Nb4Co (Fmmm) was studied in GGA-PBEsol, where its elastic Debye temperature equals 318.9 K.
Within v2-sregTM, monoclinic Mg$_{3}$Zn$_{3}$S$_{2}$Se$_{4}$ (Cm, monoclinic) is found to have a calculated smallest direct gap of 2.319 eV.
Within r²SCAN, Ti8CN (Fm-3m) is found to have a density of states within about 0.2 eV of the Fermi level of 1.223 states/eV per atom.
tetragonal CuZn$_{2}$AlTe$_{4}$ (I-42m, tetragonal) was studied in r²SCAN+D4, where its mean electron mass equals 0.13 m_e.
Measurements on Si (cubic, Fd-3m) find a thermal conductivity of 1.56 W/(cm K). monoclinic Si (elemental silicon) (C2/m, monoclinic) was studied in r²SCAN, where its lowest optical phonon at the zone centre (negative if imaginary) equals 98.71 cm⁻¹, its mean lattice thermal conductivity at 300 K equals 63.20 W/(m K) and its mean lattice thermal conductivity at 300 K with a single isotope of each element equals 65.77 W/(m K).
monoclinic BaSeI (C2/m, monoclinic) was studied in BEEF-vdW, where its volume equals 41.4 Å³/atom.
tetragonal RhSn$_{2}$ (I4/mcm, tetragonal) was studied in r²SCAN, where its lowest optical phonon at the zone centre (negative if imaginary) equals 90.28 cm⁻¹.
cubic Ca$_{3}$AlO (Pm-3m, cubic) (+0.5% [110] uniaxial strain) was studied in r²SCAN, where its mean distance to the nearest neighbour equals 2.612 Å.
MnS2 (R-3m) was studied in PBEsol+DMFT, where its largest lasting moment of a d shell in the paramagnet equals 2.958 μB and its largest instantaneous moment of a d shell equals 3.222 μB.
Within GGA-PBEsol, Ba3PCl3 (Pm-3m) is found to have a mean electron mass of 0.39 m_e.
SrNiAgZn (R3m) was studied in r²SCAN (remark: without LO-TO splitting), where its top optical phonon equals 207 cm-1.
Within vdW-DF-cx, CaLi2InS4 (I-42m) (remark: doubtful: it relaxed to a cell whose proportions differ from the given one's by over 8%) is found to have a lowest optical phonon at the zone centre (negative if imaginary) of 53.04 cm⁻¹.
Within MS0, rhombohedral B$_{3}$GaAlSb$_{5}$ (R3m, rhombohedral) (remark: doubtful: the gap is so narrow that the bands may be crossed or inverted) is found to have a calculated band gap of 0.10 eV.
tetragonal TiWV$_{2}$Ge$_{2}$ (P4mm, tetragonal) was studied in GGA-PBEsol, where its density of states within about 0.2 eV of the Fermi level equals 0.586 states/eV per atom.
Within DD-r²SCANH, AlB2N2P (I-4m2) is found to have a calculated band gap of 2.30 eV.
tetragonal GaB$_{2}$N$_{2}$P (I-4m2, tetragonal) (-1% (110) biaxial strain) was studied in HSE, where its calculated smallest direct gap equals 1.914 eV.
When Rb2TeBr6 (Fm-3m) is measured, the optical gap is 2.19 eV (optical). Within B3PW91, Rb2TeBr6 (I4/m) is found to have a calculated band gap of 3.22 eV.
Within GGA-PBEsol, orthorhombic KInSe (Cmcm, orthorhombic) (remark: without LO-TO splitting) is found to have a top optical phonon of 166 cm-1.
InMnAgSe3 (P1) was studied in HSE, where its volume equals 27.5 Å³/atom.
Within revTPSS, GaAl3Sb3As (Pmm2) (-1.5% biaxial strain in the (100) plane) is found to have a volume of 27.1 Å³/atom.
rhombohedral KScSe$_{2}$ (R-3m, rhombohedral) was studied in r²SCAN+D3(BJ)-ATM, where its lowest optical phonon at the zone centre (negative if imaginary) equals 113.5 cm⁻¹, its mean electronic relative permittivity equals 5.832, its long-wavelength refractive index (mean over directions) equals 2.415 and its birefringence (extraordinary less ordinary index) equals -0.447.
Within DD-r²SCANH, tetragonal MgCd$_{2}$HgSe$_{4}$ (I-42m, tetragonal) (+2.4% (001) biaxial strain, out-of-plane dimension fixed) is found to have a calculated band gap of 1.71 eV.
orthorhombic YAgTeSe (Cmm2, orthorhombic) was studied in GGA-PBEsol, where its volume equals 25.7 Å³/atom.
orthorhombic NbIrRhPt (Pmmm, orthorhombic) was studied in vdW-DF3-opt2, where its density of states within about 0.2 eV of the Fermi level equals 0.625 states/eV per atom and its mean Fermi velocity equals 4.070 10⁵ m/s.